DFT results

compound; space group; functional; result; experiment
tetragonal FeO; No. 119; r2SCAN+U; volume per atom 12.0 A^3/atom; FeO (R-3m): volume 10.07 Å³/atom (8 K, diffraction)
inverse spinel Co2TiO4; No. 74; DFT-PBE; ΔEf -1.68 eV atom⁻¹; Co2TiO4 (Fd-3m): formation enthalpy -1447 kJ/mol (298 K)
Ni12P5; I4/m; DFT-PBE; "crystallographic density Dx 7.55 g cm⁻³; energy relative to the most stable decomposition products -14 meV atom⁻¹; cohesive energy (E_coh) 4.87 eV atom⁻¹; D(EF) 0.61 per eV per atom"; density 7.64 g/cm³ (X-ray)
tetragonal AcCuCl4; No. 88; HSE06 with spin-orbit coupling; calculated VBM–CBM gap 4.50 eV; -